Simulation summary

Q: What does r2SCAN give for vanadium-site tungsten (W_V) in V₃S₄ [P6₃/m, no. 176] (1/12 substitution)?
A: The lattice parameter along the a axis is 9.126 angstrom, the length of lattice vector c is 3.218 angstrom, the ⟨dNN⟩ (dopant site, 8-fold coordination) is 2.499 angstrom and the ΔV_atom/V_atom is 0.981 %.

Q: What does r2SCAN give for V substituting for Pd (site 1 of 2) in D022 TaPd3 [I4/mmm] (1 in 27)?
A: The lattice parameter along the a axis is 3.897 angstrom, the length of lattice vector c is 8.000 angstrom, the ⟨dNN⟩ (dopant site, 12-fold coordination) is 2.765 angstrom and the ΔV_atom/V_atom is 0.030 %.

Q: What does r2SCAN give for oxygen-site nitrogen (N_O) (2-fold site) in Ca₃Ga₂O₆ [I4/mmm, no. 139] (with 4.17% nitrogen)?
A: The lattice parameter along the a axis is 3.772 angstrom, the length of lattice vector c is 19.05 angstrom, the d_avg (doped site to nearest atom) is 1.906 angstrom and the ΔV_atom/V_atom is 0.813 %.

Q: What does r2SCAN give for ytterbium-site lanthanum (La_Yb) in YbHg₂ [P6/mmm, no. 191] (1/12 substitution)?
A: The lattice parameter along the a axis is 4.914 angstrom, the length of lattice vector c is 3.518 angstrom, the ⟨dNN⟩ (dopant site, 14-fold coordination) is 3.394 angstrom and the ΔV_atom/V_atom is 0.921 %.

Q: What does HSE06 give for CdHg₂Zn₂Se₅ [Imm2, no. 44]?
A: The lattice parameter along the a axis is 4.211 angstrom, the lattice parameter b is 4.213 angstrom, the length of lattice vector c is 30.14 angstrom, the volumetric mass density is 6.457 g cm⁻³, the average nearest-neighbor distance ⟨dNN⟩ is 2.574 angstrom and the minimum nearest-neighbour distance is 2.494 angstrom.

Task: estimate the r2SCAN result for LaRhNiSnSb [P4/nmm, no. 129].
Answer: lattice parameter along the a axis 4.438 angstrom and length of lattice vector c 10.49 angstrom

Task: estimate the r2SCAN result for silicon-site vanadium in Ag₂ZnSiO₄ [Pc, no. 7] (1/4 substitution).
Answer: lattice parameter along the a axis 5.509 angstrom, lattice parameter b 5.507 angstrom, length of lattice vector c 8.840 angstrom, ⟨dNN⟩ (dopant site, 4-fold coordination) 1.724 angstrom and ΔV_atom/V_atom 2.390 %

Q: What does r2SCAN give for L1₂-ordered Pt₃Ag?
A: The lattice parameter along the a axis is 3.972 angstrom.
When Pt3Ag (Pm-3m) is measured, a = 3.9 Å (AuCu3 I type (L1_2)).

Task: estimate the HSE06 result for As substituting for S in MgS [P42/mnm] (1 in 16).
Answer: lattice parameter along the a axis 6.844 angstrom, length of lattice vector c 4.088 angstrom, ⟨dNN⟩ (dopant site, 4-fold coordination) 2.613 angstrom and ΔV_atom/V_atom 1.285 %

Task: estimate the r2SCAN result for nickel-site cobalt (Co_Ni) (14-fold site) in Ni₃B [Cmcm, no. 63] (1/18 substitution).
Answer: lattice parameter along the a axis 2.747 angstrom, lattice parameter b 8.086 angstrom, length of lattice vector c 6.603 angstrom, ⟨dNN⟩ (dopant site, 2-fold coordination) 2.085 angstrom and ΔV_atom/V_atom 0.255 %

Q: What does r2SCAN give for indium-site silver (Ag_In) in ZrZnInAl [Pmmm, no. 47] (1/8 substitution)?
A: The lattice parameter along the a axis is 4.115 angstrom, the lattice parameter b is 4.166 angstrom, the length of lattice vector c is 4.254 angstrom, the ⟨dNN⟩ (dopant site, 12-fold coordination) is 2.901 angstrom and the ΔV_atom/V_atom is -0.559 %.

Task: estimate the r2SCAN result for A15 V3Sn [Pm-3n].
Answer: lattice parameter along the a axis 4.935 angstrom
In the lab, it shows a = 4.931 Å (diffraction).

Task: estimate the r2SCAN result for Ti substituting for Ta in Ba3LaTa2O9 [P-3m1] (1 in 6).
Answer: lattice parameter along the a axis 5.963 angstrom, length of lattice vector c 7.536 angstrom, ⟨dNN⟩ (dopant site, 6-fold coordination) 2.048 angstrom and ΔV_atom/V_atom -0.416 %

Q: What does r2SCAN give for Pt substituting for Pd in Hf2RuPdBi2 [Fdd2] (1 in 4)?
A: The lattice parameter along the a axis is 9.080 angstrom, the lattice parameter b is 9.096 angstrom, the length of lattice vector c is 12.80 angstrom, the ⟨dNN⟩ (dopant site, 8-fold coordination) is 2.806 angstrom and the ΔV_atom/V_atom is 0.142 %.

Task: estimate the r2SCAN result for tin-site lead (Pb_Sn) in Ni₃Sn [I4/mmm, no. 139] (1/8 substitution).
Answer: lattice parameter along the a axis 3.770 angstrom, length of lattice vector c 7.124 angstrom, ⟨dNN⟩ (dopant site, 12-fold coordination) 2.649 angstrom and ΔV_atom/V_atom 0.738 %

Q: What does r2SCAN give for In₂NP [P3m1, no. 156]?
A: The lattice parameter along the a axis is 3.848 angstrom and the length of lattice vector c is 25.39 angstrom.